Calculated properties

With HSE12s, we obtain for MgAg2SnTe3Se [Cm] (remark: doubtful: it includes the strain energy of another functional's geometry) an energy relative to the composition-weighted average of MgAg2SnTe4 and MgAg2SnSe4 in their I-42m forms of 6.733 meV atom⁻¹.
With DFT-PBEsol, we obtain for a CoPd(11-20) slab [P-6m2] (6.6 Å film) a surface energy of 2.13 J/m^2.
With HISS, we obtain for a neutral nitrogen-site vacancy (6-fold site) in Ca3MnN3 [Cmcm] (56-atom cell) (remark: doubtful) a net μ_spin per cell of 1 Bohr magnetons.
Calculations on 1T-PtTe2 with vdW-DF-cx yield a DOS within ~0.4 eV of E_F of 0.382 states/eV per atom.
With MACE-MPA-0 (machine-learned potential), we obtain for a PdNiZnIn(1 1 0) slab [F-43m] (6.5 Å film) a surface energy of 0.91 J/m^2.
Calculations on tin at the gallium position (site 2 of 5) in InGa5N5As [Cm] (1 in 15) with DFT-r2SCAN yield a DOS within ~0.4 eV of E_F of 0.068 states/eV per atom.
Calculations on a Cd3HgS2Se2(11-20) slab [R3m] (8.4 Å film) with HSE12 yield an electron affinity of 4.08 eV.
With DFT (LDA), we obtain for a neutral hafnium-site vacancy in Hf2RuGe2 [P4/mbm] (30-atom cell) a DOS within ~0.4 eV of E_F of 0.493 states/eV per atom.
Calculations on CrCuAl [P4/nmm] with SevenNet-l3i5 (machine-learned potential) yield a G_VRH of 34.16 GPa, a Hill-averaged Young's modulus of 95.26 GPa, an elastic stiffness c11 of 172.3 GPa, an elastic stiffness c12 of 144.5 GPa, an elastic stiffness c13 of 135.1 GPa and an elastic stiffness c33 of 177.2 GPa.
Calculations on Zn substituting for In in ScAg2In4 [P4/mmm] (1 in 16) with DFT-r2SCAN yield a substitutional energy of 0.28 eV.
With MS2, we obtain for BaSrBi2Cu2S6 [Amm2] (remark: doubtful) an electron effective mass m* of 0.42 m_0.
With DFT-HSE06, we obtain for a Sc2PtSn(0 1 0) slab [P21/m] (8.8 Å film) a calculated bandgap energy of 0.00 eV.
Calculations on lead at the thallium position in Tl2PdCl3Br [Amm2] (1 in 8) with DFT-HSE06 yield a calculated largest E_g near the Fermi energy of 2.022 eV and a calculated HOMO-LUMO gap of 0.000 eV.
Calculations on a neutral indium-site vacancy (site 1 of 5) in In5Ga3Se4S4 [P3m1] (48-atom cell) with HSE06+D3(BJ) yield a calculated largest E_g near the Fermi energy of 0.811 eV.
Calculations on Si substituting for Ge in Ni7Ge [Fm-3m] (1 in 4) with optB88-vdW yield a DOS within ~0.4 eV of E_F of 1.288 states/eV per atom, a spin polarization near E_F of -35.95 %, a net μ_spin per cell of 9.743 Bohr magnetons and a maximum spin magnetic moment on a single atom of 0.516 Bohr magnetons.
Calculations on a neutral Ga-on-Cr antisite (site 1 of 2) in Cr4AuGaC2 [P-6m2] (32-atom cell) with DFT-r2SCAN (remark: doubtful: the cells may be in different spin or electronic states, so their differences needn't come from the stated change) yield a DOS within ~0.4 eV of E_F of 0.697 states/eV per atom.
Calculations on Hf5Zr2C3N4 [Cm] with TM yield a DOS within ~0.4 eV of E_F of 0.241 states/eV per atom.
Calculations on a Cr2TeO6(0 0 1) slab [P42/mnm] (4.6 Å film) with DFT-HSE06 yield a maximum spin magnetic moment on a single atom of 2.506 Bohr magnetons.
Calculations on a BaCrO4(1 0 0) slab [Pnma] (9.0 Å film) with DFT-HSE06 yield a calculated bandgap energy of 4.10 eV. In the lab, bulk BaCrO4 (Pnma) shows a band gap of 2.63 eV (powder, UV-visible diffuse reflectance).
With DFT-r2SCAN, we obtain for titanium at the germanium position in A15 Nb3Ge (1 in 8) an a of 5.155 Å, an average bond length at the dopant site (12 nearest neighbors) of 2.902 Å and a change in average atomic volume of 0.478 %.
With r2SCAN+SOC, we obtain for Cd substituting for Zn in Y2Pd4ZnSi3 [P-4m2] (1 in 4) a DOS within ~0.4 eV of E_F of 0.508 states/eV per atom.
With rVV10, we obtain for FePb2C6N6 [P-3] a mean atomic volume of 16.3 Å^3/atom.
With BEEF-vdW, we obtain for Si substituting for C in Nb2C [P-3m1] (1 in 9) a substitutional energy of 3.02 eV.
Calculations on Sc3Pt2Sn3 [P-62m] with DFT-PBEsol yield a DOS within ~0.2 eV of E_F of 0.479 states/eV per atom, a G_VRH of 50.16 GPa, a Hill-averaged Young's modulus of 129.9 GPa, an elastic stiffness c11 of 182.9 GPa, an elastic stiffness c12 of 85.94 GPa and an elastic stiffness c13 of 77.76 GPa.
Calculations on a neutral zirconium-site vacancy in a sheet of HfZrS2Te2 (36-atom cell) with HISS (remark: doubtful) yield an electron affinity of 5.69 eV.
With MS-PBEl, we obtain for barium at the lanthanum position in K2AcLaS4 [P2/m] (1 in 4) a maximum spin magnetic moment on a single atom of 0.074 Bohr magnetons.
With AM05, we obtain for zirconium at the hafnium position in HfTaN2 [P-3m1] (1 in 9) (remark: doubtful: it includes the strain energy of another functional's geometry) a substitutional energy of -0.03 eV.
Calculations on cobalt at the copper position (site 2 of 3) in Ag3Cu3P2S8 [P1] (1 in 6) with DFT-HSE06 yield a calculated largest E_g near the Fermi energy of 1.857 eV, a calculated HOMO-LUMO gap of 1.857 eV, a net μ_spin per cell of 2 Bohr magnetons and a maximum spin magnetic moment on a single atom of 1.897 Bohr magnetons. As measured, undoped Ag1.5Cu1.5PS4 (alloy, Pmn21) has a band gap of 2.37 eV (diffuse reflectance).
With DFT (LDA), we obtain for a Sc2CrC2(0 0 1) slab [C2/m] (22.0 Å film) (remark: doubtful: it includes the strain energy of another functional's geometry) a surface energy of 2.44 J/m^2.
Calculations on a neutral hafnium-on-zirconium antisite defect (next to 2 C and 4 N) in Hf3Zr3CN3 [P1] (30-atom cell) with HLE17 yield a DOS within ~0.4 eV of E_F of 0.588 states/eV per atom.
Calculations on a Mn2FeSn(1 1 0) slab [F-43m] (8.4 Å film) with DFT-HSE06 yield a DOS within ~0.2 eV of E_F of 0.189 states/eV per atom, a spin polarization near E_F of 25.83 % and a maximum spin magnetic moment on a single atom of 4.296 Bohr magnetons.
With LDA+U+SOC, we obtain for the (10-10) surface of DyAgSn [P63mc] (4.1 Å film) a maximum spin magnetic moment on a single atom of 4.968 Bohr magnetons and a maximum absolute site-resolved orbital moment m_orb of 3.261 Bohr magnetons.